DFT results

Li2NiOF2 (space group No. 129) by HSE06 => computed minimum direct band gap 4.78 eV
tricalcium tellurate (space group No. 148) by HSE06 => computed minimum direct band gap 5.39 eV
Cd2ZnTe3 (space group No. 9) by r²SCAN+rVV10 => computed minimum direct band gap 1.33 eV
BiNbO4 (space group Pnna) by HSE06 => computed minimum direct band gap 4.47 eV [lab value: BiNbO4 (P-1): band gap = 3.36 eV (powder, diffuse reflectance)]
Cs4IrO4 (space group C2/m) by HSE06 => computed minimum direct band gap 2.33 eV, computed Eg^SOC 2.18 eV
ZnZrCl6 (space group P-31c) by HSE06 => computed minimum direct band gap 4.64 eV, computed Eg^SOC 4.60 eV
CrTiBr6 (space group No. 163) by HSE06 => computed minimum direct band gap 2.14 eV
kesterite Ag2ZnGeSe4 by HSE06 => computed minimum direct band gap 1.28 eV, computed Eg^SOC 1.23 eV
Cu(C5H3O2N2)(N3) (space group No. 15) by HSE06 => computed minimum direct band gap 2.96 eV
Ba3SnO5 (space group No. 140) by HSE06 => computed minimum direct band gap 2.90 eV
SrLuCuS3 (space group No. 63) by HSE06 => computed minimum direct band gap 2.54 eV, density 5.50 g/cm3, energy relative to the most stable decomposition products -45 meV atom⁻¹
CaCdW2O8 (space group No. 82) by HSE06 => computed minimum direct band gap 4.81 eV, density 6.97 g/cm3, energy relative to the most stable decomposition products 20 meV atom⁻¹
Ag2ZnIn2S5 (space group No. 8) by HSE06 => computed minimum direct band gap 1.26 eV, computed Eg^SOC 1.26 eV, density 4.70 g/cm3, energy relative to the most stable decomposition products 21 meV atom⁻¹
Cs2Sr2(CO3)3 (space group No. 199) by HSE06 => computed minimum direct band gap 6.52 eV, computed Eg^SOC 6.52 eV
Na3TlBr6 (space group P21/c) by HSE06 => computed minimum direct band gap 2.69 eV
Zn2Ge2AsP3 (space group No. 5) by HSE06 => computed minimum direct band gap 1.94 eV, density 4.44 g/cm3, energy relative to the most stable decomposition products 4 meV atom⁻¹
BaSrTa2O7 (space group No. 71) by HSE06 => computed minimum direct band gap 4.21 eV
Cs2InCl5 (space group P4/mmm) by HSE06 => computed minimum direct band gap 4.24 eV, computed Eg^SOC 4.22 eV
CdAu2GeSe2S2 (space group C2) by r²SCAN+rVV10 => computed minimum direct band gap 2.10 eV
PrInO3 (space group Pnma) by HSE06 (remark: 4f levels left out) => computed minimum direct band gap 4.24 eV, computed Eg^SOC 4.24 eV
CuIn3Se5 (space group No. 1) by HSE06 => computed minimum direct band gap 1.18 eV, computed Eg^SOC 1.11 eV [lab value: CuIn3Se5 (phase not stated): band gap = 1.18 eV (ordered vacancy compound)]
ZnInSbTe (space group No. 160) by HSE06 => computed minimum direct band gap 1.02 eV, computed Eg^SOC 0.74 eV
zinc hexathiohypodiphosphate (space group No. 148) by HSE06 => computed minimum direct band gap 3.60 eV
TlIn2GaTe4 (space group No. 23) by HSE06 => computed minimum direct band gap 0.55 eV
BaLaAgSe3 (space group Cmcm) by HSE06 => computed minimum direct band gap 2.54 eV
Ge2Te3 (space group C2/m) by HSE06 => computed minimum direct band gap 1.34 eV, computed Eg^SOC 1.13 eV
SrGeSe2 (space group No. 14) by HSE06 => computed minimum direct band gap 2.01 eV, computed Eg^SOC 2.00 eV
mullite-type Bi2Fe2Al2O9 by HSE06 => computed minimum direct band gap 3.79 eV
Zn2GeSe4 (space group No. 121) by HSE06 => computed minimum direct band gap 2.55 eV
Hg2ZnS3 (space group Cmc21) by HSE06 => computed minimum direct band gap 1.26 eV, density 6.57 g/cm3, energy relative to the most stable decomposition products 6 meV atom⁻¹
Y2Zr2O7 (space group Fd-3m) by HSE06 => computed minimum direct band gap 4.46 eV, computed Eg^SOC 4.41 eV
zirconium trisulphide (space group No. 11) by HSE06+D3 => computed minimum direct band gap 2.01 eV, computed Eg^SOC 1.87 eV, density 3.93 g/cm3, energy relative to the most stable decomposition products -126 meV atom⁻¹ [lab value: smallest direct gap = 2.57 eV (ZrSe3 type, single crystal, E perpendicular to b, optical absorption), optical gap = 2.2 eV (ZrSe3 type, optical absorption), density = 3.66 g/cm³ (monoclinic, 298 K)]